Computed values

1. SrPb2Bi (P4/mmm), under biaxial strain of -1.6% in the (110) plane: vdW-DF-C09 atomic volume 30.3 Å³/atom
2. VRh3 (Pm-3m), +1.5% uniaxial strain along [111]: r2SCAN atomic volume 13.6 Å³/atom; vs measured: unstrained VRh3 (Pm-3m): volume = 13.55 Å³/atom (diffraction)
3. CoNi3 (R-3m), under biaxial strain of +1.6% in the (0001) plane: HSE06 atomic volume 11.8 Å³/atom
4. YCuOSe (P4/nmm), P = 5 GPa: N12 atomic volume 15.0 Å³/atom